First-principles data

Formula; Symmetry; System; Functional; Theoretical band gap [eV]; measured
Al4 As2 P1 Sb1; #8; -; HSE06 hybrid DFT; 1.6; -
chalcopyrite MgSiAs2; #122; (110) face, 8.4 Å slab; HSEsol; 1.5; bulk MgSiAs2 (I-42d): optical gap 1.83 eV (at an unstated temperature)
Mg1 Te1; #186; (10-10) face, 3.9 Å slab; PBE+D3; 2.8; bulk Mg1 Te1 (F-43m): band gap 3.5 eV (quoted in the Experimental column of Table 1)
Mo1 Se1 Te1; #186; -; LDA (VWN); 0.6; -
2H-SnS2; P-3m1; -; r2SCAN+rVV10; 1.7; band gap 2.2 eV (2H, indirect)
Ga1 In1 S1 Se1; #160; ultrathin sheet, 1-layer-thick film; PBE+D3; 2.0; -
CaSO4; F-43m; -; HSE06@PBE; 6.7; -
CaY2Te4; P2/m; -; GW (G0W0 from PBEsol); 1.4; -
FeNiB2; Amm2; (010) surface, 5.6 Å film; BLYP; 0.0; -
P-AuBr; -; -; PBE+D3; 1.6; -
Se2 Si1; #72; -; GW (G0W0 from PBE); 2.8; Se2 Si1 (phase not stated): band gap 2.4 eV
Ge1 Mg1 O5 Sn1; #38; -; HSE06@PBE; 3.6; -
Al1 N1; -; (110)-cut slab, thickness t ≈ 11 Å; PW91; 2.6; -
N2 Ta1 W1; #187; (11-20) face, 7.3 Å slab; DFT-LDA; 0.0; -
Ge2 N4 Sn1; #11; -; PBE0@PBE; 2.9; -
Ge2 S1 Te1; #8; -; HSE06 hybrid DFT; 1.0; -